Calculated properties

| Formula | Space group | System | Theory | Remark | Result | lab value |
|---|---|---|---|---|---|---|
| Y2GeSiO7 | Cm | -0.75% biaxial strain in the (010) plane | HSE06@PBE | - | computed smallest direct gap 6.195 eV | - |
| Cu-Pt-Ni compound Cu5Pt3Ni2 | P2/m, #10 | - | MACE-MPA-0 (machine-learned potential) | - | shear modulus (Hill average) 59.41 GPa; Young's modulus (Hill average) 159.3 GPa; Poisson's ratio (Hill average) 0.340; longitudinal speed of sound in a polycrystal 4.342 km/s; transverse speed of sound in a polycrystal 2.135 km/s; elastic Debye temperature 303.6 K | - |
| face-centered cubic Mo | - | - | r2SCAN meta-GGA | - | volume 15.9 Å³/atom | Mo (Im-3m): volume 15.59 Å³/atom (diffraction) |
| SiAs2O7 | P63/m | on the lattice of SiP2O7 | DFT (PBEsol) | - | mean distance to the nearest neighbour 1.694 Å; mean distance from the As site to its 4 nearest neighbours 1.688 Å | - |
| LaYAl2O6 | I-42m | - | DFT (PBEsol) | without LO-TO splitting | top optical phonon 760 cm-1 | - |
| Ge2Sc2S2Te3 | Cm | at 3 GPa | DFT (PBE) | - | mean electron mass 0.51 m_e | - |
| strontium zirconium hafnium oxide Sr2ZrHfO6 | Fm-3m, #225 | - | DFT (PBEsol) | - | computed smallest direct gap 3.475 eV | - |
| Co-Au-Cd-Zn compound CoAu2CdZn4 | R-3m, #166 | - | DFT (PBEsol) | - | net moment 0.09 μB/atom | - |
| WSSe | - | atomically thin sheet, +3.2% equibiaxial in-plane strain | GFN1-xTB (tight binding) | - | computed smallest direct gap 1.631 eV | - |
| Ga4Se3S | P3m1, #156 | - | PET-MAD-S 1.6+D3(BJ) (machine-learned potential) | - | volume 23.6 Å³/atom | - |
| indium gallium telluride InGaTe2 | - | atomically thin sheet | MACE-MPA-0+D3(BJ) (machine-learned potential) | - | lowest optical phonon at the zone centre (negative if imaginary) 39.14 cm⁻¹ | - |
| hafnium niobium oxide Hf3NbO8 | P-4m2, #115 | under biaxial strain of +1.6% in the (110) plane | r2SCAN meta-GGA | doubtful: the average over energy may be far from the value at the Fermi level itself, and can even change the other way | density of states within about 0.4 eV of the Fermi level 0.256 states/eV per atom | - |
| calcium lead fluoride Ca3PbF8 | Cmmm, #65 | - | PET-MAD-S 1.6 (machine-learned potential) | - | bulk modulus 81 GPa | - |
| Tl2BiAsSnS6 | P3, #143 | - | DFT-LDA | - | hole mass (harmonic mean over directions) 0.866 m_e | - |
| Ti-Zn-Ga compound TiZnGa2 | P4/mmm, #123 | uniaxial strain ε = +1.5% along [001] | r2SCAN meta-GGA | - | density of states within about 0.2 eV of the Fermi level 0.273 states/eV per atom; mean Fermi velocity 6.954 10⁵ m/s | - |
| lithium osmium tin oxide LiOsSn2O6 | Fm-3m, #225 | - | MACE-MPA-0 (machine-learned potential) | - | energy of formation -1.27 eV/atom | - |
| PbVPCl | - | atomically thin sheet | BLYP | doubtful | density of states within about 0.2 eV of the Fermi level 0.357 states/eV per atom | - |
| Mn3Ba2As2O2 | I-4m2, #119 | - | DFT (PBEsol) | - | net moment 0.48 μB/atom | - |
| In2PAs | P-4m2, #115 | under biaxial strain of -1% in the (110) plane | DFT (PBE) | - | lowest optical phonon at the zone centre (negative if imaginary) 55.83 cm⁻¹ | - |
| Fe-Co-Pt-Ni compound Fe2Co2PtNi3 | P4mm, #99 | uniaxial strain ε = -2% along [001] | DFT (PBE) | - | mean transverse strain 0.766 % | - |
| indium aluminum nitride InAl2N3 | Cm, #8 | +3% (010) biaxial strain, out-of-plane dimension fixed | PBE0@PBE | - | computed smallest direct gap 2.998 eV | - |
| strontium zirconium hafnium oxide Sr3ZrHf2O9 | P4/mmm, #123 | -2.25% (110) biaxial strain, out-of-plane dimension fixed | DFT-LDA | - | computed band gap 3.35 eV | - |
| AlInNAs | P3m1, #156 | - | r2SCAN meta-GGA | - | volume 18.8 Å³/atom | - |
| InGa2P2Bi | P3m1, #156 | - | DFT (PBEsol) | - | energy of formation -0.12 eV/atom | - |